1. ordered Cd$_{0.75}$Hg$_{0.25}$Se (space group Pm), -2.4% biaxial strain parallel to (100): PBEsol atomic volume 28 A^3/atom
2. V$_{10}$Si$_6$C (space group P$\bar{3}$1m): PBEsol atomic volume 12 A^3/atom
3. gallium(II) sulfide (space group R$\bar{3}$m), uniaxial [11$\bar{2}$0] strain of +2.4%: r²SCAN+D3(BJ) atomic volume 22 A^3/atom [expt.: unstrained GaS (P63/mmc): volume = 21.57 Å³/atom (diffraction)]
4. Zr$_6$C$_2$N (space group P$\bar{3}$1m): r2SCAN atomic volume 17 A^3/atom
5. 1T-niobium disulfide (space group P$\bar{3}$m1): GFN1-xTB (tight binding) atomic volume 15 A^3/atom
6. SrP$_3$ (space group C2/m), P = 3 GPa: PBEsol atomic volume 20 A^3/atom
7. NiPtCoFe (space group Pmmm), uniaxial [010] strain of +1.5%: PBEsol atomic volume 12 A^3/atom
8. PdAu5Ga2Bi2 (space group P3m1): PBEsol (remark: doubtful) atomic volume 21 A^3/atom
9. PbCu$_2$S$_2$Te (space group Imm2): PBEsol atomic volume 23 A^3/atom
10. CdNi$_6$Ta (space group P4/mmm), -3% biaxial strain parallel to (001): BEEF-vdW atomic volume 13 A^3/atom
11. TiSi$_2$C$_3$ (space group P3m1): rev-vdW-DF2 atomic volume 11 A^3/atom
12. MoMg$_3$N$_4$ (space group Pmn2$_1$), +1.5% biaxial strain parallel to (010): SevenNet-0 (machine-learned potential) atomic volume 13 A^3/atom